Calculated properties

rock-salt VN by MS2 -> average volume per atom 9 Å3/atom [measured: volume = 8.77 Å³/atom (diffraction)]
Zn₂MgO₃ in #156, under biaxial strain of -2% in the (0001) plane by CHGNet 0.3.0 (machine-learned potential) -> average volume per atom 12 Å3/atom
Ni₆PtFe in #123, [001] axis strained uniaxially by +1.5% by SevenNet-0 (machine-learned potential) -> average volume per atom 12 Å3/atom
TiZrHf₂O₈ in #115, at a pressure of 3 GPa by PBE -> average volume per atom 11 Å3/atom
Hf₂CSi in #59, at a pressure of 3 GPa by r2SCAN -> average volume per atom 15 Å3/atom
CdMgSSe in #156, under biaxial strain of -1.2% in the (10-10) plane by vdW-DF-cx -> average volume per atom 26 Å3/atom
ordered InP₀.₂₅As₀.₇₅ in #160, [11-20] axis strained uniaxially by -2.4% by MACE-MPA-0 (machine-learned potential) -> average volume per atom 29 Å3/atom
PbSi₅Ge₆ in #156, [0001] axis strained uniaxially by -2% by SevenNet-l3i5 (machine-learned potential) -> average volume per atom 23 Å3/atom
alpha-cristobalite SiO₂ in #92 by PBE -> average volume per atom 15 Å3/atom [measured: volume = 14.27 Å³/atom (296 K, diffraction)]
CuCd2GaSe4 in Cm by PBE -> average volume per atom 26 Å3/atom
WSeTe in #156 by PBE+D3(BJ) -> average volume per atom 22 Å3/atom
NbHfSr₂O₆ in #123 by LDA -> average volume per atom 13 Å3/atom
Ge-I by LDA -> average volume per atom 22 Å3/atom [measured: volume = 22.64 Å³/atom (298 K, diffraction)]
Ge₃C₅ in #8, at a pressure of 3 GPa by rev-vdW-DF2 -> average volume per atom 12 Å3/atom
Ti₂BaO₅ in #5, under biaxial strain of -3.6% in the (100) plane by PBEsol -> average volume per atom 12 Å3/atom [measured: unstrained Ti2BaO5 (C2): volume = 12.70 Å³/atom (293 K, diffraction)]
AlCu in #221 by RPBE -> average volume per atom 14 Å3/atom [measured: AlCu (C2/m): volume = 14.03 Å³/atom (diffraction)]
Hf2Cd in I4/mmm by rev-vdW-DF2 -> average volume per atom 22 Å3/atom
Ba2Zr6BCl17 in I4/m, at 1 GPa by PBEsol -> average volume per atom 24 Å3/atom [measured: Ba2Zr6BCl17 (I4/m) at ambient pressure: volume = 25.01 Å³/atom (diffraction)]
TiZrBa₂O₆ in #225 by PBEsol -> average volume per atom 14 Å3/atom
Hf₂SrBaO₆ in #123 by SevenNet-0 (machine-learned potential) -> average volume per atom 15 Å3/atom
AgSbS₂ in #160 by PBEsol -> average volume per atom 23 Å3/atom [measured: AgSbS2 (C2/c): volume = 23.17 Å³/atom (diffraction)]
MgZnO2 in P-4m2 by PBE -> average volume per atom 12 Å3/atom
ordered ZnS₀.₅Te₀.₅ in #160 by PET-OMAD-S (machine-learned potential) -> average volume per atom 23 Å3/atom
NbScSi₂ in #31 by PBEsol -> average volume per atom 16 Å3/atom